Computed values

[HSE06@PBE] HfSnO4 (space group P21/c): theoretical direct band gap = 4.353 eV
[DFT (LDA)] In2Ga3P2As3 (space group Imm2), (010) surface, 4.1 Å film: theoretical direct band gap = 1.078 eV
[PBE+D3] alpha-SnO (space group P4/nmm), ultrathin sheet, thickness 1 layer: theoretical direct band gap = 3.072 eV; vs measured: bulk SnO (P4/nmm): smallest direct gap 2.27 eV
[r2SCAN+D3(BJ)-ATM] GeSnO4 (space group P21/c), (001) surface, 7.7 Å film: theoretical direct band gap = 1.735 eV
[DFT-r2SCAN] MgSnO2(010) surface (space group P21/m), 7.0-Å-thick slab: theoretical direct band gap = 2.118 eV
[HSE06@PBE] Ga2AlN3 (space group P3m1): theoretical direct band gap = 3.631 eV; vs measured: Ga2AlN3 (alloy, P63mc): band gap 4.09 eV (film, photoluminescence peak)
[DFT-HSE06] SnSi2 (space group P-3m1): theoretical direct band gap = 0.582 eV
[HSE06@PBE] BeZnO2(110) surface (space group I-42d), 7.6-Å-thick slab: theoretical direct band gap = 4.568 eV